DFT-LDA run on TiNi₂Pt in Fm3̄m finished: volume = 12 Å3/atom
PET-MAD-S 1.6 (machine-learned potential) run on Mo in Im-3m, +2% uniaxial strain along [111] finished: volume = 16 Å3/atom [measured: unstrained Mo (Im-3m): volume 15.59 Å³/atom (diffraction)]
PET-MAD-S 1.6 (machine-learned potential) run on hexagonal ReB₂ finished: volume = 9 Å3/atom [measured: volume 9.08 Å³/atom (diffraction)]
PET-OMAD-S (machine-learned potential) run on Y₂ScGaN₄ in R3̄m finished: volume = 12 Å3/atom